Simulation summary

Task: estimate the hybrid DFT (HSE06) result for SrVF6 (R-3m, #166) (remark: without LO-TO splitting).
Answer: highest phonon wavenumber at q = 0 (without LO–TO splitting) 644 cm^-1

Task: estimate the DFT-PBEsol result for PbSiO3 (Pm-3m, #221) (remark: without LO-TO splitting).
Answer: highest phonon wavenumber at q = 0 (without LO–TO splitting) 555 cm^-1

Task: estimate the EAM (force field) result for Au2CuAl3 (P-3m1) (remark: without LO-TO splitting).
Answer: highest phonon wavenumber at q = 0 (without LO–TO splitting) 229 cm^-1

Task: estimate the DFT-PBEsol result for HfRuCoGa (F-43m, #216) (remark: without LO-TO splitting).
Answer: highest phonon wavenumber at q = 0 (without LO–TO splitting) 225 cm^-1

Q: What does PET-OMat-S (machine-learned potential) give for Ga6P2AsSb3 (P3m1, #156) (remark: without LO-TO splitting)?
A: The highest phonon wavenumber at q = 0 (without LO–TO splitting) is 336 cm^-1.

Q: What does DFT-PBEsol give for PbGeTe4 (I422, #97) (biaxially strained by +1% in the (001) plane) (remark: without LO-TO splitting)?
A: The highest phonon wavenumber at q = 0 (without LO–TO splitting) is 164 cm^-1.

Q: What does DFT-PBEsol give for MgZn4S3Se2 (R3m) (remark: without LO-TO splitting)?
A: The highest phonon wavenumber at q = 0 (without LO–TO splitting) is 379 cm^-1.

Q: What does DFT-PBEsol give for MgSO4 (I-4, #82) (remark: without LO-TO splitting)?
A: The highest phonon wavenumber at q = 0 (without LO–TO splitting) is 1130 cm^-1.
In experiments on MgSO4 (Pnma), the highest zone-centre phonon is 1256 cm⁻¹ (powder, Raman spectroscopy).